First-principles data

zircon-type YCrO4 by RPBE => elastic constant C33 268 GPa, elastic constant C44 43.2 GPa, elastic constant C66 16.8 GPa
Sc5Si3 [P63/mcm] by vdW-DF2 => formation energy -0.62 eV per atom; vs measured: formation enthalpy -719.1 kJ/mol (solute-solvent drop calorimetry at 1473 K)
alpha-Bi2Mo3O12 by DFT-PBE (remark: it relaxed far from the starting structure) => volume 15.2 Å³ per atom; vs measured: volume 13.99 Å³/atom (diffraction)
CsCl-type HfRu by rev-vdW-DF2 => magnetic moment 0.00 μB per atom
Pd2In3 [P-3m1] by PET-OMATPES (a learned potential that was trained on r²SCAN), at its own relaxed structure and not DFT's => formation energy -0.55 eV per atom; vs measured: formation enthalpy -285 kJ/mol (300 K, high-temperature direct drop calorimetry)
ZnGa2O4 spinel by DFT-HSE06 (remark: the highest polar mode's) => TO phonon at Γ 556 cm⁻¹
La5Si3 [I4/mcm] by revTPSS => spin moment of La 0.00 μB
Fe2SiO4 [Pnma] by DFT-r2SCAN => volume 10.8 Å³ per atom; vs measured: volume 10.96 Å³/atom (296 K, diffraction)
ilmenite FeTiO3 [R-3] by PBE+U => bulk modulus 162 GPa; vs measured: bulk modulus 177 GPa (high-pressure X-ray diffraction)
epsilon-FeSi by DFT-PBE => magnetic moment 0.00 μB per atom; vs measured: FeSi (phase not stated): saturation moment per atom 0.1 μB (5 K, disordered alloy, per Fe atom, magnetisation measurements)
Cs2CdGe3S8 [P212121] by revTPSS => lattice constant a 7.522 Å, lattice constant b 13.561 Å, lattice constant c 17.164 Å; vs measured: a = 7.419, b = 12.51, c = 17.084 Å (293 K, diffraction, on the paper's own axes)
YTe3 [Cmcm] by DFT-r2SCAN => cohesive energy 3.79 eV per atom
NaSi3BO8 [P-1], on the r2SCAN structure by AFQMC (remark: in a supercell of 26 atoms, carried to the infinite crystal by the RPA) => volume 11.3 Å³ per atom; vs measured: volume 11.30 Å³/atom (diffraction)
Ba2CuTeO6 [C2/m] by rev-vdW-DF2 => spin moment of Cu 0.52 μB
PrNi5 [P6/mmm] by DFT-PBE => formation energy -0.26 eV per atom; vs measured: formation enthalpy -160.6 kJ/mol (CaCu5 type)
CsCl-type YRh by DFT-r2SCAN => cohesive energy 5.65 eV per atom